Simulation summary

According to HSEsol, Ni7Ga (I4/mmm) (remark: doubtful) has a volume of 10.7 Å³/atom.

According to PET-MAD-S 1.6 (machine-learned potential), trigonal Cd$_{5}$ZnSSe$_{5}$ (P3m1) has a volume of 27.2 Å³/atom.

According to vdW-DF3-opt1, MgNiN (P4/mmm) has a volume of 11.4 Å³/atom.

At the MACE-MPA-0 (machine-learned potential) level, hexagonal iron telluride (P6$_{3}$/mmc) shows a volume of 18.5 Å³/atom. Experimentally, FeTe (P63/mmc) has a volume of 17.67 Å³/atom (diffraction).